DFT results

karrooite (MgTi2O5) (Cmcm) by LDA => isotropic shear modulus 78.0 GPa, isotropic Young's modulus 205 GPa, isotropic Poisson's ratio 0.315, elastic constant C11 342 GPa, elastic constant C12 166 GPa, elastic constant C13 116 GPa; vs observed: Young's modulus 250 GPa (298 K)
TbN (Fm-3m) by BLYP => isotropic shear modulus 113 GPa, isotropic Young's modulus 271 GPa, isotropic Poisson's ratio 0.198, elastic constant C11 292 GPa, elastic constant C12 78.2 GPa, elastic constant C13 78.2 GPa
Mn3Sn (P63/mmc) by revPBE+D3 => isotropic shear modulus 64.3 GPa, isotropic Young's modulus 165 GPa, isotropic Poisson's ratio 0.283, elastic constant C11 247 GPa, elastic constant C12 91.0 GPa, elastic constant C13 51.8 GPa; vs observed: C13 18.1 GPa (hexagonal kagome, antiferromagnetic, single crystal, 300 K, resonant ultrasound spectroscopy)
orthorhombic ZnSb (Pbca) by RPBE => isotropic shear modulus 26.0 GPa, isotropic Young's modulus 64.6 GPa, isotropic Poisson's ratio 0.240, elastic constant C11 70.5 GPa, elastic constant C12 25.7 GPa, elastic constant C13 24.8 GPa; vs observed: shear modulus 32.2 GPa (at 300 K, from ultrasonic elastic constants), Young's modulus 80.6 GPa (single crystal, 300 K, Hill average of ultrasonic elastic constants), Poisson's ratio 0.253 (single crystal, 300 K, Hill average of ultrasonic elastic constants)
PrAlO3 (R-3c) by revPBE => isotropic shear modulus 112 GPa, isotropic Young's modulus 277 GPa, isotropic Poisson's ratio 0.234, elastic constant C11 331 GPa, elastic constant C12 110 GPa, elastic constant C13 79.3 GPa
fluorite-type AuIn2 by HSEsol => isotropic shear modulus 25.9 GPa, isotropic Young's modulus 69.6 GPa, isotropic Poisson's ratio 0.345, elastic constant C11 104 GPa, elastic constant C12 60.5 GPa, elastic constant C13 60.5 GPa
rock-salt PbSe (Fm-3m) by r²SCAN0 => isotropic shear modulus 31.4 GPa, isotropic Young's modulus 78.9 GPa, isotropic Poisson's ratio 0.258, elastic constant C11 134 GPa, elastic constant C12 14.4 GPa, elastic constant C13 14.4 GPa; vs observed: shear modulus 25.3 GPa (300 K, from measured sound speeds, ultrasonic pulse-echo), Young's modulus 66.9 GPa (clausthalite), Poisson's ratio 0.291 (isotropic average of measured elastic constants), C11 124 GPa (cubic), C12 19 GPa (300 K)
wurtzite CdS by vdW-DF-cx => isotropic shear modulus 15.4 GPa, isotropic Young's modulus 42.4 GPa, isotropic Poisson's ratio 0.381, elastic constant C11 81.2 GPa, elastic constant C12 52.1 GPa, elastic constant C13 44.8 GPa; vs observed: shear modulus 15 GPa (hexagonal, 293 K, polycrystal average from single-crystal data), Young's modulus 45 GPa, Poisson's ratio 0.38 (hexagonal, polycrystal, 293 K), C11 86.5 GPa, C12 58.1 GPa (wurtzite, 300 K), C13 48 GPa (greenockite, single crystal)
hauerite (MnS2) (Pa-3) by rev-vdW-DF2 => isotropic shear modulus 105 GPa, isotropic Young's modulus 254 GPa, isotropic Poisson's ratio 0.211, elastic constant C11 357 GPa, elastic constant C12 41.0 GPa, elastic constant C13 41.0 GPa
Cr2GaC (P63/mmc) by HSE06 => isotropic shear modulus 95.0 GPa, isotropic Young's modulus 229 GPa, isotropic Poisson's ratio 0.202, elastic constant C11 276 GPa, elastic constant C12 86.7 GPa, elastic constant C13 48.8 GPa
Cr3Si (Pm-3n) by HSEsol => isotropic shear modulus 77.8 GPa, isotropic Young's modulus 187 GPa, isotropic Poisson's ratio 0.201; vs observed: shear modulus 137 GPa, Young's modulus 351 GPa, Poisson's ratio 0.286
MAX-phase Ti2GaN by B3LYP => isotropic shear modulus 115 GPa, isotropic Young's modulus 279 GPa, isotropic Poisson's ratio 0.217, elastic constant C11 324 GPa, elastic constant C12 79.4 GPa, elastic constant C13 96.4 GPa
fcc Pd by r²SCAN+rVV10 => isotropic shear modulus 62.3 GPa, isotropic Young's modulus 169 GPa, isotropic Poisson's ratio 0.356, elastic constant C11 250 GPa, elastic constant C12 169 GPa, elastic constant C13 169 GPa; vs observed: shear modulus 43.44 GPa (fcc (A1)), Young's modulus 117 GPa (fcc), Poisson's ratio 0.39 (fcc), C11 227.1 GPa (single crystal, 300 K), C12 175.2 GPa (280 K)
Cu3SbSe4 (I-42m) by vdW-DF-cx => isotropic shear modulus 19.3 GPa, isotropic Young's modulus 52.8 GPa, isotropic Poisson's ratio 0.367, elastic constant C11 83.4 GPa, elastic constant C12 58.6 GPa, elastic constant C13 57.8 GPa; vs observed: shear modulus 19 GPa (298 K), Young's modulus 53 GPa (298 K), Poisson's ratio 0.3 (polycrystal, 96.6% dense, 295 K, from measured sound velocities)
B2 TiCo (Pm-3m) by HSE06 => isotropic shear modulus 106 GPa, isotropic Young's modulus 257 GPa, isotropic Poisson's ratio 0.208, elastic constant C11 272 GPa, elastic constant C12 83.9 GPa, elastic constant C13 83.9 GPa; vs observed: shear modulus 54 GPa, Young's modulus 143 GPa, C11 203 GPa (rectangular parallelepiped resonance), C12 129 GPa (rectangular parallelepiped resonance)
C15 ZrMo2 by revPBE => isotropic shear modulus 57.4 GPa, isotropic Young's modulus 156 GPa, isotropic Poisson's ratio 0.358, elastic constant C11 249 GPa, elastic constant C12 150 GPa, elastic constant C13 150 GPa; vs observed: shear modulus 66.1 GPa (longitudinal and transverse sound velocities)
Ti3SiC2 (P63/mmc) by optB86b-vdW => isotropic shear modulus 144 GPa, isotropic Young's modulus 344 GPa, isotropic Poisson's ratio 0.199, elastic constant C11 373 GPa, elastic constant C12 91.6 GPa, elastic constant C13 107 GPa; vs observed: shear modulus 143.8 GPa (polycrystal, 298 K, resonant ultrasound spectroscopy), Young's modulus 343 GPa (300 K, resonant ultrasound spectroscopy), Poisson's ratio 0.2 (polycrystal)
CuAl2-type Zr2Ni by RPBE => isotropic shear modulus 17.7 GPa, isotropic Young's modulus 50.4 GPa, isotropic Poisson's ratio 0.425, elastic constant C11 150 GPa, elastic constant C12 119 GPa, elastic constant C13 82.8 GPa; vs observed: C11 154.77 GPa (single crystal, 293 K), C12 128.2 GPa (single crystal, 293 K), C13 85.7 GPa (single crystal, 293 K); Zr2Ni (I4/mcm): Young's modulus 76.82 GPa (polycrystal, film, nanoindentation)
β-LiGaO2 by revPBE => isotropic shear modulus 46.4 GPa, isotropic Young's modulus 116 GPa, isotropic Poisson's ratio 0.254, elastic constant C11 156 GPa, elastic constant C12 57.9 GPa, elastic constant C13 41.7 GPa
delafossite CoPdO2 (R-3m) by LAK => isotropic shear modulus 88.5 GPa, isotropic Young's modulus 231 GPa, isotropic Poisson's ratio 0.305, elastic constant C11 317 GPa, elastic constant C12 112 GPa, elastic constant C13 110 GPa
scheelite-type BaMoO4 (I41/a) by HSE06 => isotropic shear modulus 25.3 GPa, isotropic Young's modulus 66.4 GPa, isotropic Poisson's ratio 0.314, elastic constant C11 94.0 GPa, elastic constant C12 49.9 GPa, elastic constant C13 41.7 GPa
sillenite-type Bi12TiO20 by BLYP => isotropic shear modulus 16.4 GPa, isotropic Young's modulus 42.8 GPa, isotropic Poisson's ratio 0.307, elastic constant C11 79.3 GPa, elastic constant C12 15.8 GPa, elastic constant C13 15.8 GPa; vs observed: C11 112 GPa (295 K, piezoelectric resonance), C12 26 GPa (295 K, piezoelectric resonance)
geikielite (MgTiO3) by BEEF-vdW => isotropic shear modulus 85.8 GPa, isotropic Young's modulus 218 GPa, isotropic Poisson's ratio 0.269, elastic constant C11 312 GPa, elastic constant C12 125 GPa, elastic constant C13 76.3 GPa
Be (P63/mmc) by SCAN => isotropic shear modulus 165 GPa, isotropic Young's modulus 344 GPa, isotropic Poisson's ratio 0.0420, elastic constant C11 322 GPa, elastic constant C12 26.1 GPa, elastic constant C13 11.9 GPa; vs observed: shear modulus 150 GPa (polycrystal), Young's modulus 303 GPa (hcp), Poisson's ratio 0.08, C11 292.3 GPa (hcp, single crystal), C12 27.6 GPa (hexagonal, single crystal, 75 K), C13 14 GPa (hcp, single crystal)